Calculated properties

WC predicts that Nb_Ti in Heusler AlCu2Ti (1 out of 8) (remark: doubtful: it includes the strain energy of another functional's geometry) has a substitution energy of 0.95 eV.
HSE06 gives Li substituting for Cd in Cu2CdGeSe4 (Pc) (1 in 4) a calculated largest gap near E_F of 1.150 eV and a calculated highest occupied to lowest unoccupied eigenvalue gap of 0.000 eV. Experimentally, undoped Cu2CdGeSe4 (tetragonal stannite, I-42m) has a band gap of 1.2 eV (single crystal, 300 K, optical absorption).
r²SCAN predicts that Hf2Pt9Ta (P4/mmm) has a cell length a of 3.991 Å and a c-axis lattice parameter of 12.01 Å.
AM05 predicts that PSbZr2 (P63/mmc) has a density of states N(E) averaged over approximately E_F ± 0.4 eV of 0.313 states/eV per atom.
LDA (VWN) gives Al2CuPd6(001) surface (Fmmm) (18.2 Å thick film) (remark: doubtful: it includes the strain energy of another functional's geometry) a surface energy σ of 1.94 J m⁻².
SOGGA11 gives CaCd2Sr (R3m) (remark: doubtful) a density of states N(E) averaged over approximately E_F ± 0.4 eV of 0.777 states/eV per atom.
PBEsol gives AlAu2(010) surface (Cmc21) (13.3 Å thick film) a density of states N(E) averaged over approximately E_F ± 0.2 eV of 0.253 states/eV per atom.
r²SCAN predicts that Hf2Ni4Si4Zr (Immm) has a density of states N(E) averaged over approximately E_F ± 0.4 eV of 0.343 states/eV per atom, a G_VRH of 122.5 GPa, a VRH-averaged elastic modulus E of 301.4 GPa, a Voigt-Reuss-Hill Poisson ratio ν_VRH of 0.230, a polycrystalline longitudinal elastic wave velocity v_l of 6.370 km/s and a transverse wave speed c_T in a polycrystalline solid of 3.770 km/s.
PBEsol predicts that Mn_V (site 6 of 6) in MgO4V2 (P3m1) (1 out of 12) has a density of states N(E) averaged over approximately E_F ± 0.4 eV of 0.592 states/eV per atom, a spin polarization ratio near the Fermi energy of 72.16 %, a net magnetic moment of the simulation cell (spin only) of 25.08 μB and a maximum atom-resolved spin moment of 3.925 μB.
SevenNet-l3i5 (machine-learned potential) predicts that Ga substituting for Si (next to 4 Hf, 2 Si and 3 Zr) in HfZrSi2 (Amm2) (1 in 12) has a substitution energy of 0.38 eV.
HISS predicts that Ag2HgSiSeTe3 (Cm) has a calculated direct gap E_g,dir of 1.154 eV and a directional harmonic mean hole mass ⟨1/m_h*⟩⁻¹ of 0.247 m₀.
r²SCAN predicts that F6FeFr3(110) surface (Fm-3m) (6.8 Å thick film) has a net magnetization of 0.50 Bohr magnetons per atom.